compound; symmetry; observed; functional; volume per atom [Å3/atom]
Pt2Zn; Pnma; -; r²SCAN; 15
EuHf(SO₄)₃; R3c, no. 161; -; r²SCAN; 16
Mg₈RhAg₂; C2/m, no. 12; -; r²SCAN; 19
Nb₂Cr₃Si; P6₃/mmc, no. 194; -; r²SCAN; 14
(H3O)Fe(AsF6)2F; Pnma; -; r2SCAN+U+rVV10; 11
Sr₂Pt₄AlSi₃; P4̄m2, no. 115; -; r²SCAN; 19
Mn₂V₄O₉; C2/c, no. 15; -; r2SCAN+U; 10
Sr6Bi2Ga12O27; R3; -; r²SCAN; 15
Fe₉Ti₃O₁₆; Pnnm, no. 58; -; r2SCAN+U; 11
CuZnSn; F-43m; -; r²SCAN; 18
Cs₂PbZr₃O₈; R3m, no. 160; -; r²SCAN; 19
DyCo(CN)₆·4H₂O; Cmcm, no. 63; volume 12.08 Å³/atom (300 K, diffraction); r2SCAN+rVV10; 12
K₂CdZn₂O₄; C2/m, no. 12; -; r²SCAN; 15
TlCaBiCl₆; P3̄1c, no. 163; -; r2SCAN+rVV10; 32
C8H6Br3NO; Pca21; -; r2SCAN+rVV10; 14
K2Sb2TeSe3; P1; -; r2SCAN+rVV10; 34